Within LC-ωPBE, GeHg2Te4 in Fmm2 is found to have a calculated E_gap of 5.43 eV. Experiment gives GeHg2Te4 (I-4) a band gap of 0.4 eV (polycrystal, Goldsmid-Sharp estimate from the measured Seebeck maximum).
The (110) surface of Nb2MoCo in Fm-3m (8.8 Å film) was studied in HISS, where its calculated E_gap equals 0.00 eV.